Computed values

Formula & Symmetry & Functional & Volume [Å^3/atom] & measured \\
\hline
orthorhombic Cs$_2$PdSe$_2$ & Cmc2$_1$ & r2SCAN+rVV10 & 32.8 & - \\
trigonal YCuS$_2$ & P3m1 & DFT (r2SCAN) & 20.2 & YCuS2 (Pnma): volume = 21.06 Å³/atom (diffraction) \\
trigonal K$_7$SrCuSb & P3m1 & DFT (r2SCAN) & 59.3 & - \\
rhombohedral CsNi$_2$Se$_3$ & R$\bar{3}$m & r2SCAN+rVV10 & 24.9 & - \\